Task: estimate the PBE result for wurtzite ZnS (space group P63mc) (started as wurtzite) (remark: doubtful: it includes the strain energy of another functional's geometry).
Answer: ΔHf -0.81 eV/atom
In experiments on ZnS (phase not stated), the formation enthalpy is -205.18 kJ/mol, or -1.0633 eV/atom (298.15 K).

Q: What does PBE give for cubic In3NaP4Sr (space group P-43m, cubic)?
A: The ΔHf is -0.30 eV/atom.

Task: estimate the PBEsol result for InGaSb2 (space group P3m1) (remark: without LO-TO splitting).
Answer: highest-frequency Γ mode without LO–TO splitting 205 cm⁻¹

Q: What does PBEsol give for hexagonal LaMgTl (space group P-62m, hexagonal) (+1.6% uniaxial strain along [11-20], other dimensions held) (remark: doubtful)?
A: The density of states within about 0.2 eV of the Fermi energy is 0.273 states/eV per atom.

Task: estimate the HSE06 result for rhombohedral In2SSeTe (space group R3m, rhombohedral) (on the lattice of Sb2SSeTe).
Answer: calculated bandgap energy 0.00 eV

Q: What does PET-OMat-S (machine-learned potential) give for trigonal Hg4SSeTe2 (space group P3m1, trigonal) (remark: without LO-TO splitting)?
A: The highest-frequency Γ mode without LO–TO splitting is 221 cm⁻¹.

Task: estimate the PBEsol result for rhombohedral Al2As5In5P2 (space group R3m, rhombohedral) (-1% uniaxial strain along [0001]).
Answer: total energy per atom referenced to zero strain 0.848 meV per atom and σ_uniaxial (tensile > 0) -1.037 GPa

Task: estimate the HSE06@PBE result for rhombohedral STeW (space group R3m, rhombohedral).
Answer: calculated direct gap Eg,dir 2.209 eV

Q: What does PBEsol give for stishovite (O2Si) (space group P4_2/mnm, tetragonal) (+3% uniaxial strain along [110]) (remark: without LO-TO splitting)?
A: The highest-frequency Γ mode without LO–TO splitting is 901 cm⁻¹.
When unstrained O2Si (rutile (stishovite), P42/mnm) is measured, the highest zone-centre phonon is 967 cm⁻¹ (Raman scattering).

Q: What does LDA give for tetragonal ordered CdSe0.2Te0.8 (space group I-4, tetragonal) (+1.5% uniaxial strain along [110])?
A: The electron effective mass m* is 0.04 m_0.

Q: What does LDA give for monoclinic ordered AlAs0.875Sb0.125 (space group Pm, monoclinic) (+2% biaxial strain in the (001) plane)?
A: The calculated direct gap Eg,dir is 1.081 eV.

Task: estimate the r2SCAN+rVV10 result for cubic CrO6ReSr2 (space group Fm-3m, cubic) (+2.4% biaxial strain in the (110) plane) (remark: doubtful).
Answer: density of states within about 0.2 eV of the Fermi energy 0.558 states/eV per atom